DFT results

Calculations on Nb₈Co₄SnSb₃ in Cm, monoclinic with PET-OMat-S (machine-learned potential) (remark: without LO-TO splitting) yield a highest-frequency Γ mode without LO–TO splitting of 252 1/cm.
Calculations on H₄Pb₂CuO₄I₂ in P4mm, tetragonal with SevenNet-l3i5 (machine-learned potential) (remark: without LO-TO splitting) yield a highest-frequency Γ mode without LO–TO splitting of 3443 1/cm.
Calculations on WAlSe₄ in Pmmm, orthorhombic with PET-OMAD-S (machine-learned potential) (remark: without LO-TO splitting) yield a highest-frequency Γ mode without LO–TO splitting of 343 1/cm.
Calculations on MgRh₆Cu in C2/m, monoclinic with PET-OMat-S (machine-learned potential) (remark: without LO-TO splitting) yield a highest-frequency Γ mode without LO–TO splitting of 322 1/cm.
With MACE-MPA-0 (machine-learned potential), we obtain for Mg2HgZn2Te5 in R3m (remark: without LO-TO splitting) a highest-frequency Γ mode without LO–TO splitting of 259 1/cm.
With MACE-MPA-0 (machine-learned potential), we obtain for Sn₄Se₅S in C2/m, monoclinic (remark: without LO-TO splitting) a highest-frequency Γ mode without LO–TO splitting of 187 1/cm.
Calculations on KCNO in Pbcm, orthorhombic with PBEsol (remark: without LO-TO splitting) yield a highest-frequency Γ mode without LO–TO splitting of 2220 1/cm.
Calculations on Si2H2Cl4 in P21/c (at 2 GPa) with HSE06+D3 (remark: without LO-TO splitting) yield a highest-frequency Γ mode without LO–TO splitting of 2320 1/cm.
Calculations on Sr₄Ga₃Si in Pmm2, orthorhombic with PET-MAD-S 1.6 (machine-learned potential) (remark: without LO-TO splitting) yield a highest-frequency Γ mode without LO–TO splitting of 250 1/cm.
With PBEsol, we obtain for CaRuSi3 in Cmmm (remark: without LO-TO splitting) a highest-frequency Γ mode without LO–TO splitting of 472 1/cm.
With HSE06, we obtain for MgNi2Al in P4/mmm (remark: without LO-TO splitting) a highest-frequency Γ mode without LO–TO splitting of 319 1/cm.
Calculations on CrCo₂PtN in P4/mmm, tetragonal with SevenNet-l3i5 (machine-learned potential) (remark: without LO-TO splitting) yield a highest-frequency Γ mode without LO–TO splitting of 688 1/cm.
Calculations on Sn3Ge5 in P-43m with LDA (remark: without LO-TO splitting) yield a highest-frequency Γ mode without LO–TO splitting of 250 1/cm.
Calculations on Mg2Ga2Te2Se3 in P-3m1 with SevenNet-l3i5+D3(BJ) (machine-learned potential) (remark: without LO-TO splitting) yield a highest-frequency Γ mode without LO–TO splitting of 265 1/cm.
With EAM (force field), we obtain for Co₄Pt₃Ni₃ in P3m1, trigonal (remark: without LO-TO splitting) a highest-frequency Γ mode without LO–TO splitting of 308 1/cm.
With PET-OMAD-S (machine-learned potential), we obtain for NaAuI₆ in P-1, triclinic (remark: without LO-TO splitting) a highest-frequency Γ mode without LO–TO splitting of 183 1/cm.
With r2SCAN, we obtain for WPt₇ in Fm-3m, cubic (remark: without LO-TO splitting) a highest-frequency Γ mode without LO–TO splitting of 193 1/cm.
With SevenNet-l3i5 (machine-learned potential), we obtain for WSi3C4 in R3m (remark: without LO-TO splitting) a highest-frequency Γ mode without LO–TO splitting of 832 1/cm.
With MACE-MPA-0 (machine-learned potential), we obtain for FeCo₂Al in P4/mmm, tetragonal (remark: without LO-TO splitting) a highest-frequency Γ mode without LO–TO splitting of 347 1/cm.
With MACE-MPA-0 (machine-learned potential), we obtain for Co₃Pt₂Al₃ in R-3m, rhombohedral (remark: without LO-TO splitting) a highest-frequency Γ mode without LO–TO splitting of 370 1/cm.
Calculations on UNi₅Al₂ in I4/mmm, tetragonal with PBEsol (remark: without LO-TO splitting) yield a highest-frequency Γ mode without LO–TO splitting of 386 1/cm.
With PET-OMAD-S (machine-learned potential), we obtain for Cs2NbI6 in Fm-3m (remark: without LO-TO splitting) a highest-frequency Γ mode without LO–TO splitting of 182 1/cm.
Calculations on V₂Fe in P-3m1, trigonal with PET-OMat-S (machine-learned potential) (remark: without LO-TO splitting) yield a highest-frequency Γ mode without LO–TO splitting of 303 1/cm.
Calculations on Al6PAs5 in R3 with PET-MAD-S 1.6 (machine-learned potential) (remark: without LO-TO splitting) yield a highest-frequency Γ mode without LO–TO splitting of 398 1/cm.
With CHGNet 0.3.0+D3(BJ) (machine-learned potential), we obtain for C₂₂H₁₈O₂ in P-1, triclinic (at 0.5 gigapascals) (remark: doubtful: it relaxed to a cell whose proportions differ from the given one's by over 8%; without LO-TO splitting) a highest-frequency Γ mode without LO–TO splitting of 3117 1/cm.
With MACE-MPA-0+D3(BJ) (machine-learned potential), we obtain for Mg₃Cd₂ZnSe₆ in P3m1, trigonal (remark: without LO-TO splitting) a highest-frequency Γ mode without LO–TO splitting of 311 1/cm.
With vdW-DF3-opt2, we obtain for CO₂ in Pbcn, orthorhombic (at 4.5 gigapascals) (remark: without LO-TO splitting) a highest-frequency Γ mode without LO–TO splitting of 2423 1/cm. Experimentally, CO2 (alpha-CO2 (cubic), Pa-3) has a highest zone-centre phonon of 2344 cm⁻¹ (film, 65 K, infrared transmission spectroscopy).
With SOGGA, we obtain for InB₆As₇ in R3, rhombohedral (remark: without LO-TO splitting) a highest-frequency Γ mode without LO–TO splitting of 666 1/cm.
Calculations on Ga₄AlAsP₄ in Imm2, orthorhombic with PET-OMat-S (machine-learned potential) (remark: without LO-TO splitting) yield a highest-frequency Γ mode without LO–TO splitting of 440 1/cm.
With MACE-MPA-0 (machine-learned potential), we obtain for IrCo₂ in Fd-3m, cubic (remark: without LO-TO splitting) a highest-frequency Γ mode without LO–TO splitting of 349 1/cm.
Calculations on C₂H₄O₂SSe in Pc, monoclinic (at 1.5 gigapascals) with r2SCAN+D3(BJ) (remark: without LO-TO splitting) yield a highest-frequency Γ mode without LO–TO splitting of 3214 1/cm.
Calculations on MgPt₈ in I4/mmm, tetragonal with GFN1-xTB (tight binding) (remark: without LO-TO splitting) yield a highest-frequency Γ mode without LO–TO splitting of 184 1/cm.